{"compound": "LiN₃ (lithium azide)", "space_group": "C2/m", "method": "DFT-PBEsol", "atomic volume [Å³ per atom]": 10.6}
{"compound": "GaZnTiLi", "space_group": "Pmmm", "method": "PET-MAD-S 1.6 (machine-learned potential)", "atomic volume [Å³ per atom]": 15.1}
{"compound": "Fe₂BaSb₂", "space_group": "I4/mmm", "method": "DFT-PBEsol", "remark": "not the ground state", "atomic volume [Å³ per atom]": 22.7}
{"compound": "Y₂NBi", "space_group": "P4/nmm", "system": "ε_biax = +2% in the (110) plane", "method": "DFT (r2SCAN)", "atomic volume [Å³ per atom]": 24.2}
{"compound": "TaTiS", "space_group": "P4/nmm", "method": "r²SCAN+D3(BJ)-ATM", "atomic volume [Å³ per atom]": 16.6}
{"compound": "Mn3SnGe2", "space_group": "P6/mmm", "method": "DFT-PBEsol", "atomic volume [Å³ per atom]": 15.4}
{"compound": "Cs2SrCdCl6", "space_group": "Fm-3m", "system": "-0.8% biaxial strain in the (110) plane", "method": "mBEEF", "atomic volume [Å³ per atom]": 33.2}
{"compound": "chalcopyrite AgTlSe2", "space_group": "I-42d", "method": "DFT (LDA)", "atomic volume [Å³ per atom]": 28.2, "experiment": "AgTlSe2 (P-31m): volume = 28.01 Å³/atom (diffraction)"}
{"compound": "Fr₆H₂BrCl₃", "space_group": "Cm", "system": "ε_biax = -1.5% in the (100) plane", "method": "hybrid DFT (HSE06)", "atomic volume [Å³ per atom]": 43.1}
{"compound": "NbTi₂C", "space_group": "C2/m", "method": "hybrid DFT (HSE06)", "atomic volume [Å³ per atom]": 14.1}
{"compound": "Pd₂V", "space_group": "Immm", "method": "PET-OMAD-S (machine-learned potential)", "atomic volume [Å³ per atom]": 13.8, "experiment": "volume = 14.18 Å³/atom (diffraction)"}
{"compound": "FeB (iron monoboride)", "space_group": "Cmcm", "system": "ε_biax = -1.2% in the (001) plane", "method": "DFT (r2SCAN)", "atomic volume [Å³ per atom]": 7.9, "experiment": "unstrained FeB (Pnma): volume = 8.23 Å³/atom (300 K, diffraction)"}
{"compound": "AlZnMgSr", "space_group": "F-43m", "system": "at a pressure of 1.5 GPa", "method": "HISS+SOC", "atomic volume [Å³ per atom]": 22.8}
{"compound": "ordered CdSnAsP₀.₅Sb₀.₅", "space_group": "C2", "method": "DFT-PBEsol", "atomic volume [Å³ per atom]": 28.6}
{"compound": "ordered Hg₀.₂₅Zn₀.₇₅Te", "space_group": "Pmm2", "method": "PET-OMAD-S (machine-learned potential)", "atomic volume [Å³ per atom]": 29.5}
{"compound": "Cu₃Cr", "space_group": "Pm-3m", "method": "OFR2", "atomic volume [Å³ per atom]": 12.2}